Calculated properties

r2SCAN+D3(BJ) gives a neutral Ge interstitial in SrCaCuGe2Si (space group Fmmm) (24-atom cell) a density of states within about 0.4 eV of the Fermi level of 0.248 states/eV per atom.
EAM (force field) predicts that Ag₄Cu(100) surface (space group #63) (5.9 Å film) has a surface energy of 1.0 J/m².
SG4 predicts that PdTl₂Br₂Cl₄ (space group #139) has an electron effective mass of 0.52 electron masses.
PBEsol gives the point defect I(Se) in Sc₄BiTe₂Se (space group #10) (1 in 4) a substitution energy of 1.8 eV.
PET-OMat-S (machine-learned potential) gives the point defect Nb(Mn)× (site 1 of 4) in NbMn₈Ru₃ (space group #156) (36-atom cell, from the pure elements) a formation energy of 1.3 eV.
PBEsol predicts that CaPd4In2Sn (space group R-3m) has a density of states within about 0.4 eV of the Fermi level of 0.352 states/eV per atom.
r2SCAN+SOC gives LaSeCl(100) surface (space group #62) (11.3 Å film) an electron affinity of 4.3 eV.
r²SCAN gives YMoN₃(001) surface (space group #15) (5.8 Å film) an electron affinity of 3.6 eV.
HSE06 predicts that the point defect v(Te)× (site 3 of 4) in MgCd₆Se₃Te₄ (space group #160) (42-atom cell, from the pure elements) has a formation energy of 2.8 eV.
PBEsol gives Au₅Zn₂Ga₂(110) surface (space group #12) (7.8 Å film) a work function of 4.8 eV.
N12 predicts that the point defect v(S)× (next to 1 Au and 2 Sc) in BaScAuS₃ (space group #11) (48-atom cell, from the pure elements) (remark: doubtful: it includes the strain energy of another functional's geometry) has a formation energy of 1.2 eV.
r²SCAN gives the (001) surface of MgPd2As (space group Pnma) (5.6 Å film) a surface energy of 1.0 J/m².
PET-MAD-S 1.6 (machine-learned potential) predicts that Sn₂PbGeSeTe₃ (space group #6) has a volume of 32 Å³ per atom.
MS-B86bl predicts that a film, in (0001) orientation, of Ru₄Co (about 11 Å thick ({111} on the underlying cubic axes), with Ir for the outermost Ru) has a work function of 5.3 eV.
HSE06 predicts that a neutral Sn-on-Ag antisite (site 4 of 7) in Ag14SnGe (space group Amm2) (32-atom cell) has a density of states within about 0.4 eV of the Fermi level of 0.251 states/eV per atom.
r²SCAN gives TaN (space group P-62m) a lattice constant a of 5.201 Å and a lattice constant c of 2.910 Å. In the lab, TaN (P-62m) shows a = 5.185, c = 2.908 Å (ε, hexagonal, powder, Debye-Scherrer X-ray diffraction).
HSE06 predicts that BaZrWN₄(110) surface (space group #11) (8.0 Å film) (remark: doubtful: the cells may differ in a second way, such as a distortion that only some of them made, so their differences needn't come from the stated change) has a calculated band gap of 2.8 eV.
r²SCAN gives LaAl (space group #63) a volume of 27 Å³ per atom.
r²SCAN gives the point defect v(Ta)× (next to 8 Ta) in Ta₃Mo (space group #225) (32-atom cell) a mean outward shift of the defect site's first shell of neighbours of -0.098 Å and a largest shift of a host atom of 0.098 Å.
PBEsol gives Se substituting for Cl in rorisite (CaFCl) (space group P4/nmm) (under +1.2% of biaxial strain in the (001) plane, 1 in 8) a net spin moment of the cell of 1 μB.
r²SCAN predicts that Ba₆PtAu₂P (space group #146) has a lattice constant a of 8.044 Å and a lattice constant c of 22.70 Å.
r²SCAN predicts that the point defect Co(Ir) (4-fold site) in Mg₂Ir₅AlB₂ (space group #127) (1 in 20) has a substitution energy of 0.6 eV.
r²SCAN gives Li₃Tl₂Br₅ (space group #12) a lattice constant a of 14.62 Å, a lattice constant b of 4.220 Å and a lattice constant c of 10.16 Å.
PBEsol predicts that the point defect La(Mo) in majindeite (Mg₂Mo₃O₈) (1 in 6) (remark: doubtful: the cells may differ in a second way, such as a distortion that only some of them made, so their differences needn't come from the stated change) has a density of states within about 0.4 eV of the Fermi level of 0.226 states/eV per atom.
LDA gives a neutral Sc-on-Pt antisite in Sc4IrPt2Zn (space group R-3m) (32-atom cell) a density of states within about 0.4 eV of the Fermi level of 0.723 states/eV per atom.
PBEsol gives TiNb₂Ru₆Al₃ (space group #71) a lowest optical phonon at the zone centre (negative if imaginary) of 135.5 cm⁻¹.
MACE-MPA-0 (machine-learned potential) gives MgScGa (space group #189) a lowest optical phonon at the zone centre (negative if imaginary) of 112.2 cm⁻¹.
HSE06 predicts that the point defect P(As) (site 4 of 6) in BaAs₂ (space group #7) (1 in 24) has a substitution energy of 0.1 eV.
optB88-vdW predicts that rhombohedral LaAlO3 (space group R-3c) has a calculated widest gap near the Fermi level of 3.969 eV and a calculated gap between filled and empty levels of 3.969 eV. Experimentally, it has a band gap of 5.6 eV (single crystal, optical measurement).
AM05 gives Cd5ZnS4Te2 (space group P3m1) a calculated gap between filled and empty levels of 0.016 eV.
r²SCAN predicts that a film, in (110) orientation, of Sc₃Pd₂Zn (about 9 Å thick) has a density of states within about 0.2 eV of the Fermi level of 0.732 states/eV per atom.
HSE06 gives FeIr3 (space group Pm-3m) a density of states within about 0.4 eV of the Fermi level of 0.657 states/eV per atom, a spin polarisation near the Fermi level of 12.01 % and a largest spin moment on one atom of 3.621 μB.